1. Ba8Sb3As (space group Amm2): rVV10 computed E$_{g}$ 0.00 eV
2. cubic cesium cadmium chloride (space group Pm$\bar{3}$m, No. 221), +4.5% biaxial strain parallel to (001), zero out-of-plane strain: PBEsol+D3 computed E$_{g}$ 1.48 eV [measured: unstrained CsCdCl3 (P63/mmc): optical gap 4.75 eV (optical absorption)]
3. Ga$_{3}$AlSeTe$_{2}$S$_{3}$ (space group Cm, No. 8): BEEF-vdW computed E$_{g}$ 0.00 eV
4. Rh-Pt-Ni-Al compound RhPtNiAl$_{3}$ (space group P3m1, No. 156), ε$_{biax}$ = -3% in the (0001) plane: HSE06 hybrid DFT computed E$_{g}$ 0.00 eV
5. Pb$_{2}$CdO$_{2}$I$_{2}$ (space group C2/m, No. 12): HSE06 hybrid DFT computed E$_{g}$ 3.03 eV
6. Sc$_{2}$GeTe (space group P6$_{3}$/mmc, No. 194): vdW-DF3-opt2 computed E$_{g}$ 0.00 eV
7. Hf-Co-Ga compound HfCo$_{2}$Ga (space group Fm$\bar{3}$m, No. 225): TPSS computed E$_{g}$ 0.00 eV
8. Hf$_{4}$SiC$_{2}$As (space group P$\bar{6}$m2, No. 187), fixed Ti$_{4}$SiC$_{2}$As cell: r2SCAN meta-GGA computed E$_{g}$ 0.00 eV